Computed values

[PBEsol] MoReSe4, sheet: work function Φ = 4.3 eV
[mBJ] cubic perovskite BaO₃Ti, +3.6% [110]/[001] shear strain: conduction-band effective mass = 0.77 m₀ [observed: unstrained BaO3Ti (phase not stated): electron mass 10 m_e (smallest effective mass, slightly oxygen-deficient)]
[r2SCAN] HfSiW (P3m1): lowest optical phonon frequency at Γ (imaginary shown as negative) = 109.4 cm^-1
[PW91] L10 RhTi, biaxially strained by +2.4% in the (001) plane (remark: doubtful): ΔE vs. the undeformed cell = 6.486 meV/atom
[PET-MAD-S 1.6 (machine-learned potential)] As₃SSe₂ (P-3m1): C44 = 31.18 GPa, isotropic Poisson ratio (VRH) = 0.367, polycrystalline longitudinal sound velocity = 4.234 km s⁻¹, polycrystalline shear wave velocity = 1.941 km s⁻¹, Debye temperature from elastic wave velocities = 238.0 K
[GLLB-SC] GePt₂SiTi₂ (R3m): direction-averaged hole mass m_h (harmonic mean) = 0.673 m₀
[PET-OMat-S (machine-learned potential)] 2H-Ge, biaxially strained by +1.2% in the (10-10) plane: volume = 24 Å3/atom [observed: unstrained Ge (Fd-3m): volume 22.64 Å³/atom (298 K, diffraction)]
[LDA] MoSi₈Ti₂V (C222), +6.75% [100]/[001] shear strain: average DOS within approximately ±0.4 eV of the Fermi level = 0.359 states/eV per atom, ΔE vs. the undeformed cell = 26.46 meV/atom, shear stress = 9.550 GPa
[PBE] SeZn, biaxially strained by -2.25% in the (110) plane: calculated lowest direct bandgap = 1.168 eV [observed: unstrained SeZn (F-43m): band gap 2.8 eV (0 K)]
[PBEsol] Al₂GaInO₆ (Cm), +0.75% [001]/[010] shear strain: average nearest-neighbor distance ⟨d_NN⟩ = 1.861 Å, d_min(Al–first shell) = 1.783 Å, longest Al bond length in the first coordination shell = 2.098 Å
[PBE] B2NP (Cm): volume = 10 Å3/atom
[LDA] Mo₂Ta (Fmmm), biaxially strained by +1.5% in the (001) plane: average DOS within approximately ±0.2 eV of the Fermi level = 0.548 states/eV per atom